DFT results

According to GGA-PBEsol, AgAlSe2 (silver aluminum selenide) [P4_2/m] has a volume of 28.1 Å³/atom. Experiment gives AgAlSe2 (I-42d) a volume of 23.83 Å³/atom (diffraction).